Calculated properties

With rVV10, we obtain for Mo3VTe2S6 (Pm, no. 6) (+1.6% uniaxial strain along [100]) an average volume per atom of 21 A^3/atom. With optB88-vdW, we obtain for Fe2MnPtNi4 (Pmm2) (remark: not the ground state) a magnetic moment of 1.4 μB per atom. Calculations on Tl3AsSe3 (R3m, no. 160) (+1% biaxial strain in the (10-10) plane) with HSE06@PBE yield a calculated minimum direct band gap of 1.466 eV. Experimentally, unstrained Tl3AsSe3 (R3m) has a band gap of 1.3 eV. With HSE06+D3(BJ)-ATM, we obtain for Zn2MgTe3 (Imm2, no. 44) (+3% biaxial strain in the (001) plane) a calculated minimum direct band gap of 2.238 eV. Calculations on Li8SiO6 (P6_3cm, no. 185) (+1.5% shear strain between [11-20] and [1-100]) with HSE06@PBE yield a calculated minimum direct band gap of 6.338 eV. Calculations on AlGaCu3Ce (P2/m, no. 10) (+2.4% biaxial strain in the (010) plane, other dimensions held) with LDA yield a mean distance to the closest neighbouring atom of 2.594 Å, a shortest Al–neighbor distance in the first coordination shell of 2.543 Å and a longest Al bond length in the first coordination shell of 2.664 Å. With PET-OMAD-S (machine-learned potential), we obtain for VW3 (Cmmm) (+1.6% biaxial strain in the (010) plane) an energy difference ΔE with respect to the unstrained lattice of 9.291 meV per atom and a mean biaxial stress (tension positive) of 6.028 GPa. With PBEsol, we obtain for AgNi2Te4 (Fd-3m, no. 227) an E_form of -0.2 eV per atom. Calculations on Ti3WSi4 (Pmmm) with PET-OMAD-S (machine-learned potential) yield an average volume per atom of 14 A^3/atom. With PET-OMat-S (machine-learned potential), we obtain for cubic perovskite PbMoO3 (Pm-3m) an average volume per atom of 14 A^3/atom. With r²SCAN+rVV10, we obtain for NiPtTi2Ge2 (P-4m2, no. 115) an electron band mass of 0.93 m_0. Calculations on ordered Hf0.5Zr0.5O2 (P2_12_12, no. 18) with r2SCAN yield a calculated minimum direct band gap of 4.933 eV. With LDA, we obtain for ordered Sn0.2Si0.8C (R3m, no. 160) (-1.5% biaxial strain in the (0001) plane) an electron band mass of 0.35 m_0. With PBE0+D3(BJ)-ATM, we obtain for Al3GaCdZnO8 (R3m, no. 160) a calculated energy band gap of 5.4 eV. Calculations on Ga2Sc2YN5 (Imm2, no. 44) (-1.6% uniaxial strain along [001]) with LDA yield a hole effective mass (harmonic mean over directions) of 0.445 m_0, an energy difference ΔE with respect to the unstrained lattice of 3.065 meV per atom and a tension-positive uniaxial stress of -5.706 GPa. Calculations on ordered TlBr0.5I0.5 (P4/mmm, no. 123) with BLYP yield an average volume per atom of 46 A^3/atom. With rev-vdW-DF2, we obtain for PbSi4C2Ge3 (R3m) (-1.2% biaxial strain in the (0001) plane) a density of states within about 0.2 eV of the Fermi energy of 0.265 states/eV per atom, an energy difference ΔE with respect to the unstrained lattice of 3.103 meV per atom and a mean biaxial stress (tension positive) of -2.432 GPa. With GFN1-xTB (tight binding), we obtain for ordered Sn0.3Si0.7 (R3m, no. 160) a lowest zone-centre optic mode frequency (negative when imaginary) of 30.30 cm⁻¹. Calculations on YNi2Si2 (I4/mmm) with PBEsol yield a density of states within about 0.2 eV of the Fermi energy of 0.612 states/eV per atom. With RPBE, we obtain for RhCo (Cmcm, no. 63) (remark: not the ground state) an average volume per atom of 13 A^3/atom. With rSCAN, we obtain for Co2IrTi (P4/mmm, no. 123) a calculated energy band gap of 0.0 eV. With HSE06, we obtain for YAlO3 (P3m1, no. 156) (at 4.5 GPa) a calculated minimum direct band gap of 4.931 eV. With PBE, we obtain for monoclinic HfO2 (P2_1/c, no. 14) a calculated minimum direct band gap of 4.066 eV. Experimentally, it has a smallest direct gap of 5.61 eV (monoclinic, powder, 300 K, diffuse reflectance). With PBE, we obtain for 2H-GaP a ρ_calc of 4.008 g/cm3, a mean distance to the closest neighbouring atom of 2.381 Å, a lattice parameter a of 3.882 Å, a lattice parameter c of 6.395 Å and an average distance from the P site to its 4 nearest neighbors of 2.384 Å. As measured, GaP (P63mc) has a = 3.839, c = 6.34 Å (nanostructure, powder X-ray diffraction). As measured, GaP (zincblende, F-43m) has a density of 4.13 g/cm³ (300 K).